When SnHgS₂ (space group P4mm, #99) is calculated with rev-vdW-DF2 (remark: doubtful), the density of states within about 0.2 eV of the Fermi level is 0.203 states/eV per atom.
We ran PET-OMat-S+D3(BJ) (machine-learned potential) on In2GaAsSb2 (space group P3m1) and found that its lowest optical phonon at the zone centre (negative if imaginary) is 30.01 cm⁻¹.
We ran GGA-PBE on Na₂CO₃ (space group C2/m, #12) ((010) plane strained biaxially by +3%) (remark: doubtful) and found that its hole mass (harmonic mean over directions) is 3.016 m_e.
In experiments on unstrained Fe0.25Co0.25Ni0.25Pd0.25 (alloy, Fm-3m), the saturation moment per atom is 1.478 μB (magnetization isotherm at 50 K). When NiPdCoFe (space group Pmmm, #47) (+3.6% shear, axes [001] and [100]) is calculated with GGA-PBE, the net magnetic moment is 1.38 μB/atom.
When SnMgSiO₅ (space group Amm2, #38) ([001] axis strained uniaxially by +0.8%) is calculated with GGA-PBE, the volume is 11.5 Å³/atom.
When α′-Ag3In (space group Pm-3m) (+3% uniaxial strain along [001]) is calculated with MACE-MPA-0 (machine-learned potential) (remark: without LO-TO splitting), the highest zone-center phonon frequency is 132 cm-1.
When Ti4Hf2CN (space group P-3m1) is calculated with LDA, the density of states within about 0.2 eV of the Fermi level is 0.785 states/eV per atom.
We ran SevenNet-0 (machine-learned potential) on Cu₅In₃O₄ (space group Cm, #8) and found that its volume is 16.0 Å³/atom.